First-principles data

Crystal, Space group, Case, observed, Method, Remark, Result
Sc2AlGaP4, "P4/mmm, tetragonal", -, -, PBE, -, volume 18.2 A^3/atom
NaLuTi2O6, "Amm2, orthorhombic", at 5 GPa, -, WC, -, orientationally averaged effective hole mass (harmonic average) 1.367 m_e
Si3GeSn2, "P3m1, trigonal", -, -, r2SCAN, -, density of states within about 0.2 eV of the Fermi energy 0.205 states/eV per atom
AgCuHgI4, P222, +2.4% biaxial strain in the (100) plane, -, GFN1-xTB (tight binding), -, E_strained − E_unstrained 2.977 meV per atom; average in-plane stress (tensile positive) 0.546 GPa
GaAs, -, -, "shear modulus = 46.6 GPa, Young's modulus = 120 GPa (zincblende), C11 = 118.8 GPa (single crystal, 293 K, ultrasonic), C12 = 53 GPa, C44 = 59.4 GPa (at room temperature, on a single crystal)", LDA, -, Hill shear modulus 45.93 GPa; E_VRH 114.0 GPa; elastic stiffness constant C11 116.3 GPa; elastic stiffness constant C12 52.06 GPa; elastic stiffness constant C44 58.38 GPa
CoCu, "R-3m, rhombohedral", -, -, WC, without LO-TO splitting, ω_max(Γ) 276 cm⁻¹
ZrTiS2Se2, "P3m1, trigonal", -4.5% biaxial strain in the (0001) plane, -, r2SCAN+rVV10, -, volume 21.0 A^3/atom
TiNbAl2, "Pmmm, orthorhombic", on the lattice of TiWAl2, -, TPSS, -, density of states within about 0.2 eV of the Fermi energy 0.664 states/eV per atom; average vF 3.859 10⁵ m/s
calcite-type AlBO3, -, -, volume = 7.91 Å³/atom (diffraction), PET-OMat-S (machine-learned potential), -, volume 8.1 A^3/atom
CaH12O6I2, "P321, trigonal", -, -, AM05, doubtful, orientationally averaged effective hole mass (harmonic average) 0.922 m_e
W2MoCrN4, "P-3m1, trigonal", -1% uniaxial strain along [0001], -, r2SCAN, doubtful, avg. transverse strain εT 0.235 %
Ta2O5, Cmmm, -0.8% biaxial strain in the (001) plane, -, PBEsol, without LO-TO splitting, ω_max(Γ) 885 cm⁻¹
Ba2CaHf3O9, Cmmm, -, -, HSE06, -, theoretical energy band gap 5.23 eV
VWC2, "P-6m2, hexagonal", -, -, PET-MAD-S 1.6 (machine-learned potential), -, lowest q = 0 optical phonon frequency ν_opt (minus sign if imaginary) 221.3 cm⁻¹
cubic CsGeI3, -, -, CsGeI3 (phase not stated): band gap = 1.6 eV (approximate value), r2SCAN, "doubtful: differences from other cells or methods may come from unequal k-meshes, smearings or other settings", theoretical energy band gap 0.63 eV
Ga2Al2Sb3As, "Pm, monoclinic", -, -, PBE+D3, doubtful: the gap is so narrow that the bands may be inverted, average electron effective mass 0.03 m_e
K2PtCl4, "P4/mmm, tetragonal", -, formation enthalpy = -254.7 kcal/mol (298 K), PBEsol, -, formation energy per atom -1.38 eV atom⁻¹
RuCuAl4, "P4/mmm, tetragonal", +2% biaxial strain in the (001) plane, -, MACE-MPA-0 (machine-learned potential), -, E_strained − E_unstrained 9.815 meV per atom; average in-plane stress (tensile positive) 4.569 GPa
LuGa2AlSe6, "R3, rhombohedral", -, -, r2SCAN, -, orientationally averaged effective hole mass (harmonic average) 0.795 m_e
CaFe2As2O8, "P1, triclinic", -, -, PBE+U, -, formation energy per atom -2.03 eV atom⁻¹
TiSiO4, Cmmm, +1.5% uniaxial strain along [001], -, SevenNet-l3i5 (machine-learned potential), -, E_strained − E_unstrained 2.420 meV per atom; σ_uniaxial (tensile > 0) 5.495 GPa
CrMoO6, "P4/mmm, tetragonal", -, -, r2SCAN, -, density of states within about 0.2 eV of the Fermi energy 0.437 states/eV per atom
Sc3BSn, Pm-3m, "+2% uniaxial strain along [111], other dimensions held", -, LDA, -, E_strained − E_unstrained 4.110 meV per atom; σ_uniaxial (tensile > 0) 3.452 GPa
InGaZnO4, "R3m, rhombohedral", -2% biaxial strain in the (0001) plane, -, CHGNet 0.3.0 (machine-learned potential), -, E_strained − E_unstrained 6.584 meV per atom; average in-plane stress (tensile positive) -4.563 GPa